DFT results

Calculations on InN<sub>5</sub>Sc<sub>2</sub>Y<sub>2</sub> (I4mm, tetragonal) with HSE06 yield a density of 5.815 g/cm³, a mean distance to the nearest neighbour of 2.277 Å, a lattice constant a of 3.325 Å, a lattice constant c of 23.38 Å and a mean distance from the Y site to its 6 nearest neighbours of 2.357 Å.
With r2SCAN, we obtain for Cu3Au-type Ir<sub>3</sub>Ti a volume of 14 Å³/atom. As measured, it has a volume of 14.36 Å³/atom (diffraction).
Calculations on Mg<sub>3</sub>Zr (P4/mmm, tetragonal) with r2SCAN-L yield a density of states within about 0.2 eV of the Fermi level of 0.617 states/eV per atom and a mean Fermi velocity of 4.868 10⁵ m/s.
With MACE-MPA-0 (machine-learned potential), we obtain for Ni<sub>2</sub>Si<sub>2</sub>Yb (I4/mmm, tetragonal) (remark: without LO-TO splitting) a highest zone-center phonon frequency of 341 cm-1.
With BLYP, we obtain for NaO<sub>2</sub>Y (P6<sub>3</sub>/mmc, hexagonal) (-1% uniaxial deformation along [11-20]) a volume of 15 Å³/atom. Experimentally, unstrained NaO2Y (C2/c) has a volume of 13.62 Å³/atom (diffraction).
With PBEsol, we obtain for CGe<sub>4</sub>Pb (I-4m2, tetragonal) (under 3 GPa pressure) a volume of 20 Å³/atom.
With PET-OMAD-S (machine-learned potential), we obtain for GaIn<sub>5</sub>S<sub>8</sub> (I-4, tetragonal) (under 4 GPa pressure) (remark: without LO-TO splitting) a highest zone-center phonon frequency of 329 cm-1.
Calculations on AlNSiTi (P6<sub>3</sub>mc, hexagonal) with MS2 yield a density of states within about 0.2 eV of the Fermi level of 0.564 states/eV per atom.
Calculations on CoCuHfSi<sub>2</sub> (I-4m2, tetragonal) with PBEsol yield a lowest optical phonon at the zone centre (negative if imaginary) of 126.7 cm⁻¹.
Calculations on Br<sub>2</sub>Cl<sub>3</sub>Cs<sub>2</sub>IS (Fmm2, orthorhombic) with PBEsol yield a mean electron effective mass of 0.47 m_e.
Calculations on CoO<sub>6</sub>P<sub>2</sub> (P-31m, trigonal) with r2SCAN+rVV10 (remark: not the ground state) yield a mean electron effective mass of 4.37 m_e.
With SevenNet-l3i5 (machine-learned potential), we obtain for AcCs<sub>2</sub>LaSe<sub>4</sub> (P2/m, monoclinic) a shear modulus (Hill average) of 13.72 GPa, a Young's modulus (Hill average) of 35.15 GPa, a Poisson's ratio (Hill average) of 0.281, a longitudinal speed of sound in a polycrystal of 2.955 km/s, a transverse speed of sound in a polycrystal of 1.630 km/s and an elastic Debye temperature of 160.7 K.